Relaxed structures from a DFT study of rutile GeO2 (P42/mnm) with Ti on 6.25% of the Ge sites (2.2×10²¹ cm⁻³); periodic array of neutral dopants, at the undoped r2SCAN lattice

They can include metastable forms, forms that only their symmetry keeps from distorting, and reference structures, such as a clean host or a free molecule. Many lattices were held, and may come from another functional.

A doped cell (Ge15TiO32), relaxed in r2SCAN on the undoped crystal's lattice:
{"group": "Fmmm", "cell": {"a": 11.48, "b": 12.478, "c": 12.478}, "sites": [["Ge", "4b", 0, 0, 0.5], ["Ge", "8c", 0, 0.25, 0.25], ["Ge", "8f", 0.25, 0.25, 0.25], ["Ge", "8g", 0.2488, 0, 0.5], ["Ge", "16n", 0.1255, 0, 0.2507], ["Ge", "16o", 0.125, 0.2481, 0.5], ["O", "8h", 0, 0.1509, 0.5], ["O", "8h", 0, 0.1566, 0], ["O", "16k", 0.25, 0.0976, 0.25], ["O", "16m", 0, 0.097, 0.2494], ["O", "16n", 0.1246, 0, 0.4028], ["O", "16n", 0.1287, 0, 0.0989], ["O", "16o", 0.2494, 0.1528, 0], ["O", "32p", 0.1249, 0.2495, 0.3472], ["Ti", "4a", 0, 0, 0]]}
